crystal; symmetry; method; E_f [eV/atom]; measured
TaH2; P63mc; r²SCAN; -0.13; -
intermetallic HfTi₂Os₃; P3̄m1, trigonal; r²SCAN; -0.75; -
rock-salt TbSe; -; r²SCAN; -2.03; -
lithium mercury chloride Li₂HgCl₄; I4̄2m, tetragonal; LDA; -1.44; -
strontium iron ruthenium oxide Sr₂FeRuO₄; I4/mmm, tetragonal; r²SCAN; -2.05; -
MgHg; Pm-3m; r²SCAN+rVV10; -0.24; formation enthalpy = -56.3 kJ/mol for MgHg, or -0.292 eV/atom (298 K, Knudsen effusion mass spectrometry)
ScBH; R3̄m, rhombohedral; r²SCAN; -0.77; -
palladium gallium oxide PdGaO₂; P6₃/mmc, hexagonal; r²SCAN; -1.43; -
V6FeIr; Pm-3; r²SCAN; -0.32; -
magnesium zinc germanide MgZnGe; P4/nmm, tetragonal; r²SCAN+rVV10; -0.12; -
monoclinic K₂SnBr₆; -; r²SCAN+rVV10; -1.36; formation enthalpy = -1214 kJ/mol (at 298 K, by solution calorimetry)
Ba₂Au₂GeSi; P6̄m2, hexagonal; r²SCAN; -0.69; -
zirconium indium boride Zr₃InB; Pm3̄m, cubic; r²SCAN; -0.51; -
Al₂SeS₂; I4₁md, tetragonal; HSE06+D3; -1.10; -
yttrium platinum hydride YPt₃H; R3m, rhombohedral; GGA-PBEsol; -0.82; -
ZnSn(BO₃)₂; R3̄, rhombohedral; r²SCAN; -2.20; -